Computed values

InGaSe2 (P-1) by PET-OMat-S (machine-learned potential) -> E_form -0.5 eV per atom
Sr2LaAg6 (P6/mmm, no. 191) by r²SCAN -> E_form -0.3 eV per atom
Sr3Au2Ga4 (C2/m) by HSE06 (remark: doubtful: it includes the strain energy of another functional's geometry) -> E_form -0.6 eV per atom
BaZnSe2 (P4_2/m, no. 84) by HSE06 -> E_form -1.5 eV per atom
ordered PtS1.5Se0.5 (Cm, no. 8) by PET-MAD-S 1.6 (machine-learned potential) (remark: doubtful: it includes the strain energy of another functional's geometry) -> E_form -0.5 eV per atom
SrAu2Ge2 (P4/nmm, no. 129) by HSE06 (remark: doubtful: it includes the strain energy of another functional's geometry) -> E_form -0.5 eV per atom
Ba2CuSi2O7 (P-42_1m, no. 113) by MACE-MPA-0 (machine-learned potential) -> E_form -2.7 eV per atom
ordered ZnS0.2Se0.4Te0.4 (Cm, no. 8) by r2SCAN+D3(BJ)-ATM+SOC (remark: doubtful: it includes the strain energy of another functional's geometry) -> E_form -0.7 eV per atom
Fe2Co2PtNi (P-3m1) by r²SCAN -> E_form -0.2 eV per atom
Fe2Co3Ga (P-3m1, no. 164) by r²SCAN -> E_form -0.3 eV per atom
Mg3CdZn2Te6 (Cm) by r²SCAN -> E_form -0.8 eV per atom
Rb2PdCl3I (Amm2, no. 38) by PET-OMat-S (machine-learned potential) -> E_form -1.4 eV per atom
CaPdO3 (Cmcm, no. 63) by r²SCAN -> E_form -1.7 eV per atom
yttrium orthotantalate (I4_1md, no. 109) by r²SCAN -> E_form -3.5 eV per atom; vs experiment: YTaO4 (M' monoclinic, P2/c): formation enthalpy -2067 kJ/mol, or -3.571 eV/atom (powder, 298 K, oxide melt solution calorimetry with literature oxide enthalpies)
NbCoTe2 (Cmce, no. 64), 2D slab, 1 layer by rVV10 -> E_form -0.2 eV per atom
Hf4ZnAlN2 (P-6m2, no. 187) by AM05 (remark: doubtful: it includes the strain energy of another functional's geometry) -> E_form -1.2 eV per atom
Cu4Si (I4/m, no. 87) by LDA -> E_form -0.1 eV per atom
Mg4Pt5Al (P4/mmm, no. 123) by r²SCAN -> E_form -1.0 eV per atom
ordered SrNiSn0.5Si0.75Ge0.75 (Cm, no. 8) by r²SCAN -> E_form -0.5 eV per atom
ordered Ta0.75Nb0.25Ir2 (P1, no. 1) by OFR2 (remark: doubtful: it includes the strain energy of another functional's geometry) -> E_form -0.6 eV per atom
In2Sn (C2/m) by r²SCAN -> E_form 0.1 eV per atom
MnPt2Zn8 (Immm) by r2SCAN+rVV10 (remark: not the ground state) -> E_form -0.3 eV per atom
ordered Sb2Se0.5Te2.5 (P2/m, no. 10) by MACE-MPA-0+D3(BJ) (machine-learned potential) -> E_form -0.2 eV per atom
Y2CoAl4Ge2 (I4/mmm, no. 139) by LDA (remark: doubtful: it includes the strain energy of another functional's geometry) -> E_form -0.7 eV per atom
CaIrInGa2Al (Pmma) by OFR2 (remark: doubtful: it includes the strain energy of another functional's geometry) -> E_form -0.5 eV per atom
MgAl2SnAs4 (I-42m, no. 121) by r²SCAN -> E_form -0.5 eV per atom
Pt2Ag3 (I4/mmm, no. 139) by PBEsol -> E_form 0.0 eV per atom
Cu2MnSiS4 (I-42m, no. 121) by PBEsol -> E_form -0.5 eV per atom
Zr3Ti2TaN6 (C2/m, no. 12) by PET-OMAD-S (machine-learned potential) -> E_form -1.8 eV per atom
ordered GaTe0.5Se0.5 (P3m1, no. 156), 2D slab, 1 layer by MS2 (remark: doubtful: it includes the strain energy of another functional's geometry) -> E_form -0.4 eV per atom
Ca2HgBr6 (C2/m, no. 12) by MACE-MPA-0+D3(BJ) (machine-learned potential) -> E_form -1.8 eV per atom
NbP4 (C2/c, no. 15) by r²SCAN -> E_form -0.4 eV per atom